r2SCAN+U+rVV10 run on monoclinic FeCl2·2H2O in Cm, no. 8 finished: ΔE_f = -1.1 eV/atom; vs experiment: FeCl2(H2O)2 (C2/m): formation enthalpy -953.1 kJ/mol (298 K)
HSE06+D3 run on demicheleite-(Cl) (BiSCl) finished: ΔE_f = -0.8 eV/atom; vs experiment: formation enthalpy -208 kJ/mol, or -0.717 eV per atom (give or take 0.023, at 298 K, from decomposition pressures)
r2SCAN+U run on Ni3Fe2O6 in C2/m finished: mean atomic volume = 10 Å³ per atom
r²SCAN run on cubic BeMoO4 in F-43m, no. 216 finished: density = 2.38 g/cm^3, energy relative to competing phases = 13 meV atom⁻¹, cohesive energy (E_coh) = 5.82 eV/atom